| Compound | Symmetry | Case | Functional | Remark | Result | observed |
|---|---|---|---|---|---|---|
| orthorhombic Co5Ti | Amm2, no. 38 | - | r2SCAN | doubtful | volume 11.3 Å³ per atom | - |
| monoclinic CdIn2Se2Te2 | C2, no. 5 | - | r2SCAN | - | volume 33.0 Å³ per atom | - |
| cubic MnRu2As | Fm-3m, no. 225 | - | HSE06 | - | wavenumber of the lowest-lying optical phonon at the Brillouin zone centre (negative if imaginary) 180.7 cm^-1 | - |
| zinc blende HgTe | - | +0.5% biaxial strain in the (110) plane | r2SCAN | doubtful | average κ_L at 300 K 1.304 W/mK; κ_l,avg (300 K, no isotope scattering) 1.306 W/mK | unstrained HgTe (F-43m): thermal conductivity = 0.02 W/(cm K), or 2 W/(m K) |
| monoclinic ordered Ta0.5Nb0.5Mo | Pm, no. 6 | - | HSE06 | - | theoretical bandgap 0.00 eV | - |
| tetragonal ordered Ga0.5Al0.5P | P-4m2, no. 115 | +0.5% biaxial strain in the (001) plane | r2SCAN | - | volume 20.5 Å³ per atom | - |
| Al | - | -3.6% uniaxial strain along [111], other dimensions held | LAK | - | DOS within ~0.2 eV of E_F 0.323 states/eV per atom; mean magnitude of the group velocity on the Fermi surface 15.82 10⁵ m/s; direction-averaged ω_p 12.45 eV; basal-plane Drude plasma energy ħω_p 12.62 eV; c-axis unscreened plasma energy 12.10 eV; direction-averaged resistivity scaling figure of merit (ρ_0λ) 5.419 10⁻¹⁶ Ω m² | unstrained Al (Fm-3m): plasma energy = 12.5 eV (Drude fit to optical data), plasma energy = 14.98 eV, plasma energy = 12.5 eV (298 K, intraband Drude strength, optical), product of resistivity and mean free path = 7.6 10⁻¹⁶ Ω m² (single crystal, by Fuchs' model, residual resistivity against thickness) |
| BaSr2Ga | P4/mmm | - | HSE06 | - | theoretical bandgap 0.00 eV | - |
| tetragonal YZrGe | P4/nmm, no. 129 | - | PBEsol | - | bulk resistivity at room temperature 54.3 μΩ·cm | - |
| rhombohedral Ag3LuBr6 | R3, no. 146 | - | r2SCAN | - | conduction-band effective mass 0.28 mₑ | - |
| triclinic Ag2Zn2In2Te3Se3 | P1, no. 1 | - | r2SCAN | - | density ρ 5.692 g cm⁻³; average nearest-neighbor distance 2.562 angstrom; a-axis length 7.495 angstrom; cell parameter along the b axis 7.547 angstrom; cell parameter along the c axis 7.564 angstrom; average nearest-neighbor distance around Te (CN = 4) 2.720 angstrom | - |
| ReB2-type RuB2 | - | +2% uniaxial strain along [0001] | r²SCAN+SOC | - | DOS within ~0.2 eV of E_F 0.345 states/eV per atom; σ (uniaxial, tension positive) 14.84 GPa | - |
| Pb5SnS5Se | P3m1 | +3.6% biaxial strain in the (0001) plane, other dimensions held | PBEsol | - | wavenumber of the lowest-lying optical phonon at the Brillouin zone centre (negative if imaginary) -54.25 cm^-1 | - |
| BaPtSeO6 | P312 | - | PET-OMat-S (machine-learned potential) | - | bulk modulus 97 GPa | - |
| Ti3Co2Ga3 | P-62m | - | HSE06 | - | ΔH_f -0.40 eV atom⁻¹ | - |
| monoclinic SrCaSn3O8 | Cm, no. 8 | - | HSE06 | - | Voigt–Reuss–Hill shear modulus 49.67 GPa; E_Hill 130.5 GPa; highest Γ-point phonon frequency of the simulation cell 634.5 cm^-1; enthalpy of mixing ΔH_mix from the C2/m end members Ca2Sn3O8 and Sr2Sn3O8 5.362 meV atom⁻¹; Poisson's ratio (Voigt–Reuss–Hill average) 0.314; polycrystalline longitudinal sound velocity 5.803 km/s | - |